Compound & Space group & Case & Method & Remark & Result \\
\hline
BeSi$_{3}$As$_{2}$ & I$\bar{4}$m2 & - & HSE06 & - & computed bandgap energy 1.12 eV \\
LiMg$_{7}$Te$_{7}$Cl & P$\bar{4}$ & - & r2SCAN+rVV10 & - & mass per unit volume 3.54 g/cm3; energy relative to competing phases 75 meV atom⁻¹; cohesive energy (E$_{coh}$) 3.16 eV per atom \\
CaLaBiO$_{2}$F$_{4}$ & P3m1 & ion: Mn2+ & a hybrid's calculation of manganese's light (HSE06 ΔSCF on r2SCAN+U's structure, scaled to measurement) & - & photon energy of Mn(II) emission 2.41 eV \\
Ni$_{5}$AlGe$_{3}$ & P6$_{3}$/mcm & - & r²SCAN & - & mass per unit volume 8.21 g/cm3; energy relative to competing phases 169 meV atom⁻¹; cohesive energy (E$_{coh}$) 4.47 eV per atom; DOS at the Fermi level 0.42 per eV per atom \\
Mg$_{3}$Hf$_{4}$NbN$_{8}$ & P$\bar{4}$m2 & - & r²SCAN & - & bulk modulus B 233 GPa \\
Na$_{7}$Mg$_{8}$CdOF$_{23}$ & Pm & - & r2SCAN+rVV10 & - & energy relative to competing phases 29 meV atom⁻¹ \\
FeSn$_{2}$(110) & I4/mcm & - & r²SCAN & - & surface energy γ 0.78 J m-2 \\
RbCuBeTe$_{2}$ & Cmme & - & r2SCAN+rVV10 & - & ΔE$_{f}$ -0.59 eV per atom \\
Eu2Mn5Al12 & R-3m & - & r²SCAN & - & bulk modulus B 81 GPa \\
L12 PtAu$_{3}$(221) & - & - & r²SCAN & - & surface energy γ 1.19 J m-2 \\
Zr$_{9}$Pd$_{8}$N$_{6}$ & R32 & - & r²SCAN & - & ΔE$_{f}$ -1.18 eV per atom \\
Cu$_{5}$Sc$_{3}$In$_{2}$O$_{10}$ & C222$_{1}$ & - & DD-r2SCANH with spin-orbit coupling & - & computed bandgap energy 3.48 eV \\
NdAgCl4 & P4/nbm & (212) surface & r2SCAN+rVV10 & - & surface energy γ 0.39 J m-2 \\
ScCo$_{2}$Al(311) & Fm$\bar{3}$m & - & r²SCAN & - & surface energy γ 2.12 J m-2 \\
MgHfTa$_{2}$O$_{8}$ & C2/c & - & HSE06 & - & ΔE$_{f}$ -3.15 eV per atom \\
AgMg$_{2}$AlS$_{4}$ & I$\bar{4}$ & substitutional P on the S site (P$_\text{S}$) & r2SCAN, against HSE06's band edges & - & acceptor level position above E$_{v}$ 1.80 eV; deepest defect transition level, from the nearer of the VBM and CBM 1.66 eV; peak position of the acceptor luminescence band 1.29 eV; classical barrier for nonradiative carrier capture 1.12 eV \\
Pb15CrS32 & I4 & (112) surface & r²SCAN & may be polar & surface energy γ 0.36 J m-2 \\
Cs16Ag7Bi8RhCl48(311) slab & Fm-3m & - & r²SCAN & - & surface energy γ 0.23 J m-2 \\
Ca$_{2}$ZnSn$_{2}$O$_{7}$ & Cmc2$_{1}$ & - & r2SCAN+rVV10 & - & mass per unit volume 5.56 g/cm3; energy relative to competing phases 97 meV atom⁻¹; cohesive energy (E$_{coh}$) 5.08 eV per atom \\
PdHgAl & P4mm & - & r²SCAN & - & ΔE$_{f}$ -0.42 eV per atom \\
NbVCo$_{2}$Si$_{2}$ & P$\bar{4}$m2 & - & r²SCAN & - & volume per atom 13.8 Å³ per atom \\
Cu$_{4}$Ga & I4/m & - & r²SCAN & - & mass per unit volume 8.98 g/cm3; energy relative to competing phases 6 meV atom⁻¹; cohesive energy (E$_{coh}$) 3.76 eV per atom; DOS at the Fermi level 0.29 per eV per atom \\
SrSc$_{2}$S$_{4}$ & Pnma & - & r2SCAN+rVV10 & - & shear modulus 44 GPa; elastic modulus 112 GPa \\
CsTh$_{2}$Te$_{3}$ & P$\bar{3}$m1 & - & r²SCAN & - & mass per unit volume 7.15 g/cm3; energy relative to competing phases -12 meV atom⁻¹; cohesive energy (E$_{coh}$) 4.60 eV per atom; DOS at the Fermi level 0.48 per eV per atom \\